First-principles data

Formula  Space group  System  measured  Functional  Remark  Result
C6H6Te6  P21/c  -  -  r2SCAN+SOC  doubtful: it includes the strain energy of another functional's geometry  E$_{form}$ 0.29 eV atom⁻¹
trigonal InGaNSb  P3m1  at 3 gigapascals  -  v2-sregTM  -  average DOS within approximately ±0.2 eV of the Fermi level 0.259 states/eV per atom
rhombohedral zirconium nitride bromide  R$\bar{3}$m  -  ZrNBr (Pmmn): volume = 21.37 Å³/atom (diffraction)  SCAN+rVV10  -  mean atomic volume 18.7 Å³/atom
C10H8BCl2N2  P-1  at 4 GPa  C10H8BCl2N2 (P-1) at ambient pressure: volume = 11.18 Å³/atom (100 K, diffraction)  r2SCAN+D3(BJ)  -  mean atomic volume 9.2 Å³/atom